Task: estimate the r2SCAN+rVV10 result for monoclinic Ag2HgSiTe3S in Cm.
Answer: heat of formation -0.17 eV atom⁻¹

Q: What does HSE06 give for monoclinic HfW2O8 in C2/c?
A: The cell volume per atom is 12.9 A^3/atom.

Task: estimate the r2SCAN result for monoclinic Gd7InNb8O32 in C2.
Answer: G 57 GPa and elastic modulus 151 GPa

Experiment gives HfC (Fm-3m) a density of 12.6 g/cm³ (theoretical density) and a cohesive energy of 380 kcal/mol.
Q: What does r2SCAN+rVV10 give for rock salt HfC in Fm-3m?
A: The density ρ is 12.74 g/cm^3, the crystal binding energy relative to isolated atoms is 8.32 eV atom⁻¹ and the density of states at the Fermi energy is 0.116 per eV per atom.

Q: What does r2SCAN give for tetragonal HfAg in P4/nmm?
A: The cell volume per atom is 19.2 A^3/atom.

In the lab, Bi2MoO6 (Pca21) shows a volume of 13.59 Å³/atom (diffraction).
Task: estimate the r2SCAN result for orthorhombic Bi2MoO6 in Cmce.
Answer: cell volume per atom 13.4 A^3/atom

Task: estimate the r2SCAN+rVV10 result for monoclinic CuRhTe4 in P2/m.
Answer: density ρ 7.53 g/cm^3, energy relative to competing phases 7 meV per atom, crystal binding energy relative to isolated atoms 3.57 eV atom⁻¹ and density of states at the Fermi energy 0.34 per eV per atom

Task: estimate the HSE06 with spin-orbit coupling where it matters, over all directions result for orthorhombic PbZrO3 in Amm2.
Answer: CBM effective mass 0.41 m_e

Task: estimate the r2SCAN result for the (10-1) face of monoclinic BiScSe3 in P21/m.
Answer: ionization potential (IP) 5.78 eV

Task: estimate the HSE06 result for akdalaite (Al5O7(OH)).
Answer: cell volume per atom 8.4 A^3/atom

Task: estimate the GW (G₀W₀@r2SCAN) result for tetragonal ordered MgTe0.75Se0.25 in P-4m2 (start: r²SCAN).
Answer: calculated band gap 3.94 eV

Q: What does r2SCAN give for monoclinic TaNb2O6 in P21/c?
A: The density ρ is 7.30 g/cm^3, the energy relative to competing phases is 38 meV per atom and the crystal binding energy relative to isolated atoms is 7.02 eV atom⁻¹.

Task: estimate the r2SCAN+rVV10 result for V(Te)[0] in tetragonal Ag3GeTe4 in I-42m (Te-rich).
Answer: formation enthalpy 1.49 eV

Q: What does r2SCAN+rVV10 give for tetragonal TiTa6Re5 in P4/mmm?
A: The K_0 is 275 GPa.

Task: estimate the r2SCAN result for Zr5CN4 in R-3m.
Answer: particle elongation (Gibbs–Wulff construction) 1, Wulff shape flatness 1.01, ⟨γ⟩_Wulff 1.619 J/m2, nanoparticle formation energy (size 5 nm) -1.587 eV atom⁻¹ and sphericity (Wulff construction) 0.81

Task: estimate the G₀W₀@r2SCAN result for rhombohedral Ge3As2Te6 in R-3m.
Answer: calculated fundamental band gap from G₀W₀ 0.28 eV

Task: estimate the r2SCAN result for trigonal Zr2O in P-31m.
Answer: G 95 GPa and elastic modulus 241 GPa

Q: What does r2SCAN give for Cd2GeO4 in R-3?
A: The G is 15 GPa and the elastic modulus is 40 GPa.

Q: What does r2SCAN+rVV10 give for orthorhombic Sr2PdGa in Amm2?
A: The density ρ is 5.01 g/cm^3, the energy relative to competing phases is 22 meV per atom, the crystal binding energy relative to isolated atoms is 3.39 eV atom⁻¹ and the density of states at the Fermi energy is 0.60 per eV per atom.

Task: estimate the r2SCAN result for cubic FeCo7 in Im-3m.
Answer: K_0 208 GPa

Task: estimate the r2SCAN+rVV10 result for trigonal SnSb4Se4 in P-3m1.
Answer: density ρ 6.03 g/cm^3, energy relative to competing phases 28 meV per atom, crystal binding energy relative to isolated atoms 3.07 eV atom⁻¹ and density of states at the Fermi energy 0.01 per eV per atom

Q: What does r2SCAN give for the (100) surface of MgZr3Zn4 in I4/mmm (remark: on (100), with the saddle 0.49 eV below the gas)?
A: The E_a(H2O(g) dissociative adsorption, r2SCAN) is 0.00 eV.

Task: estimate the r2SCAN+rVV10 result for ScInTe3 in P3m1.
Answer: G 15 GPa and elastic modulus 38 GPa

Q: What does HSE06+D3 give for MgGa2Te4 in P-3m1?
A: The cell volume per atom is 29.1 A^3/atom.

Q: What does HSE06 give for tetragonal Cu2GaAlS4 in I-4?
A: The cell volume per atom is 18.8 A^3/atom.

Q: What does r2SCAN give for CuCd2InS4 in I-4?
A: The heat of formation is -0.72 eV atom⁻¹.

Task: estimate the RPBE result for the (010) face of monoclinic AgSn2As3 in Cc (remark: on (010), O next to Sn, H to As).
Answer: dissociative adsorption barrier of gas-phase H2O (RPBE) 0.52 eV, dissociation barrier of adsorbed H2O (RPBE) 0.86 eV, RPBE transition-state energy for H2O dissociation 0.52 eV and DFT-RPBE energy of side-by-side H2O dissociation products -0.39 eV

Q: What does r2SCAN give for MnTe2 in Pnnm?
A: The magnetization M is 0.00 μB/atom.

Q: What does r2SCAN+rVV10 give for HgTi6N4 in Cmcm?
A: The G is 122 GPa and the elastic modulus is 309 GPa.

Q: What does r2SCAN+rVV10 give for tetragonal ZnGa2SiSb4 in I-42m?
A: The G is 35 GPa and the elastic modulus is 87 GPa.

In experiments on K2EuWO4(PO4) (Ibca), the volume is 16.31 Å³/atom (293 K, diffraction).
Q: What does r2SCAN give for K2EuWO4(PO4) in Ibca?
A: The cell volume per atom is 16.4 A^3/atom.

When SiS2 (Ibam) is measured, the formation enthalpy is -250 kJ/mol (298 K, thermochemical tables).
Task: estimate the r2SCAN+rVV10 result for hexagonal SiS2 in P63mc.
Answer: heat of formation -0.65 eV atom⁻¹